Calculated properties

According to r2SCAN+D3(BJ), an ultrathin sheet of rhombohedral bismuth triselenide (layer count 1) has a mean nearest-neighbour distance of 2.895 Å, a thickness t measured between outermost atomic centres of 7.005 Å and a length of lattice vector a of 4.130 Å.
At the hybrid DFT (HSE06) level, a (11-20)-oriented surface of Al2CTe (space group R3m, no. 160) (film 3.6 angstroms in thickness) shows a calculated minimum direct band gap of 2.387 eV.
According to MACE-MPA-0 (machine-learned potential), ordered YSc0.5Al0.5N2 (space group R3m, no. 160) (remark: without LO-TO splitting) has a highest optical phonon frequency at Γ of 619 cm^-1.
At the DFT (PBE) level, the (11-20) surface of LiCl (space group P63mc) (7.9 Å film) shows a calculated electronic band gap of 5.87 eV. Measurements on bulk LiCl (Fm-3m) find a band gap of 9.33 eV.
At the PBEsol+D3(BJ) level, Cd2SeTe (space group P-4m2) (under -2.4% of biaxial strain in the (001) plane) shows a calculated width of the largest electronic gap close to EF of 0.339 eV and a calculated HOMO-LUMO gap of 0.339 eV.
At the DFT (PBEsol) level, a (100)-oriented surface of NbSiAs (space group P4/nmm, no. 129) (film 13.9 angstroms in thickness) shows a WF of 4.47 eV.
At the HSE06@PBE level, a (110)-oriented surface of cubic potassium silicofluoride (space group Fm-3m, no. 225) (film 5.7 angstroms in thickness) shows a calculated minimum direct band gap of 8.901 eV. In experiments on bulk K2SiF6 (Fm-3m), the optical gap is 9.6 eV (powder, 7.3 K, exciton peak in synchrotron VUV luminescence excitation spectrum).
According to DFT (PBE), the (010) surface of brookite TiO2 (space group Pbca) (9.2 Å film) (remark: doubtful: it includes the strain energy of another functional's geometry) has an E_surf of 0.89 J m-2. As measured, TiO2 (brookite, Pbca) has a mean surface energy of 1 J/m² (calorimetry).
At the DFT-LDA level, ScYSi2O7 (space group C2, no. 5) shows a volume per atom of 11.8 Å^3/atom.
According to DFT-LDA, an ultrathin sheet of VMn2SbTe5 (space group P3m1, no. 156) (layer count 1) has a calculated electronic band gap of 0.00 eV.
At the DFT-LDA level, the (11-20) surface of wurtzite CdTe (space group P63mc) (9.2 Å film) shows an electron affinity (EA) of 3.85 eV. In the lab, CdTe (F-43m) shows an electron affinity of 4.28 eV (p-type).
At the DFT (PBEsol) level, a (11-20)-oriented surface of NiAs-type platinum monobismuthide (film 8.7 angstroms in thickness) shows a density of states N(E) averaged over approximately EF ± 0.2 eV of 0.525 states/eV per atom.
At the DFT (PBE) level, a (100)-oriented surface of intermetallic VMoPt4 (space group C2/m, no. 12) (film 4.2 angstroms in thickness) shows a mean nearest-neighbour distance of 2.730 Å, a vertical distance between the film's topmost and bottommost nuclei of 2.774 Å and a minimum atomic pair distance r_min of 2.724 Å.
According to DFT (PBE), La2HfTiO7 (space group Imma) has a calculated electronic band gap of 3.16 eV.
At the DFT (PBE) level, ordered La6Al0.5Ga0.5As (space group I4/mmm, no. 139) shows a volume per atom of 29.7 Å^3/atom.
At the r2SCAN+rVV10 level, the (010) surface of orthorhombic PdS2 (space group Pbca) (11.2 Å film) (remark: doubtful) shows a WF of 4.92 eV.
According to rev-vdW-DF2, the (11-20) surface of hcp Y (space group P63/mmc) (5.4 Å film) has a WF of 3.07 eV. In experiments on Y (P63/mmc), the work function is 3.1 eV (photoelectric measurement).
At the DFT (PBEsol) level, a (100)-oriented surface of vanadium manganese carbide VMnC (space group I-4m2, no. 119) (film 7.9 angstroms in thickness) (remark: doubtful) shows a WF of 4.61 eV.
At the DFT (PBE) level, Zr-site Nb in a sheet of ordered Zr0.5Ti0.5Te2 (Nb doping level: 25%) shows a WF of 4.77 eV.
According to DFT (r2SCAN), a (100)-oriented surface of Sn3Si2CGe4 (space group Imm2, no. 44) (film 4.0 angstroms in thickness) has an electron affinity (EA) of 4.28 eV.
According to HSE06@PBE, a sheet of Cd2In2O5 (space group P-3m1) (1 layer) has a calculated electronic band gap of 1.92 eV.
At the DFT (PBEsol) level, Al2NP (space group R3m, no. 160) (remark: without LO-TO splitting) shows a highest optical phonon frequency at Γ of 639 cm^-1.
According to WC, lithium cobaltate (LiCoO2) (space group P4/mmm, no. 123) has a net magnetization of 0.59 μB/atom.
At the PBE+D3(BJ) level, Te-site Bi in 1T-platinum ditelluride (1 out of 18) shows an energy of substitution of 0.14 eV.